Within HSE, ScCuOTe in R-3m is found to have a calculated bandgap of 0.56 eV.
Measurements on unstrained SrO (Fm-3m) find a volume of 17.18 Å³/atom (diffraction). SrO (strontia) in P63/mmc (-1% biaxial strain in the (11-20) plane) was studied in DFT-LDA, where its atomic volume equals 15.9 Å^3/atom.
Within r²SCAN, Ba3GeBr2 in Immm is found to have an atomic volume of 39.5 Å^3/atom.
Within rSCAN, δ-Pd2Al3 in P-3m1 (+2% uniaxial strain along [1-100]) is found to have a density of electronic states g(E) within roughly 0.2 eV on either side of the Fermi level of 0.218 states/eV per atom.
Within MACE-MPA-0 (machine-learned potential), CdMg2SSe2 in Imm2 is found to have a B0 of 48 GPa.
Sc6MgZnN2 in R32 was studied in AM05 (remark: doubtful: the average over energy may be far from the value at the Fermi level itself, and can even change the other way), where its density of electronic states g(E) within roughly 0.2 eV on either side of the Fermi level equals 0.967 states/eV per atom.
MgTiNi4 in F-43m was studied in r²SCAN, where its Poisson's ratio (Voigt–Reuss–Hill average) equals 0.295, its polycrystalline longitudinal sound velocity equals 6.404 km/s, its speed of sound (shear waves, polycrystal) equals 3.454 km/s and its elastic Debye temperature θD equals 496.4 K.
Within r²SCAN, Zn3SSeTe in Imm2 (+3% uniaxial strain along [010]) is found to have a maximum distance from Se to its first-shell neighbors of 2.485 Å and a mean lateral strain ε_lat of -0.877 %.